DFT results

formula  space group  system  theory  remark  result  measured
rhombohedral Ca2LaNbO6  R3, no. 146  -  DFT-HSE06  -  calculated maximum bandgap in the neighbourhood of the Fermi energy 5.425 eV; calculated E_LUMO − E_HOMO 5.425 eV  -
ReO3  P6/mmm  -  DFT-r2SCAN  -  mean atomic volume 10.3 Å³/atom  ReO3 (Pm-3m): volume 13.02 Å³/atom (diffraction)
rhombohedral SrPtCuZn  R3m, no. 160  -  DFT-r2SCAN  doubtful  N(E) within ~0.4 eV of EF 0.342 states/eV per atom  -
orthorhombic ordered V3W0.5Mo0.5  Amm2, no. 38  neutral vanadium vacancy defect (site 2 of 4), supercell size: 32 atoms, reference: pure elements  optB88-vdW  doubtful: it includes the strain energy of another functional's geometry  E_form 2.91 eV  -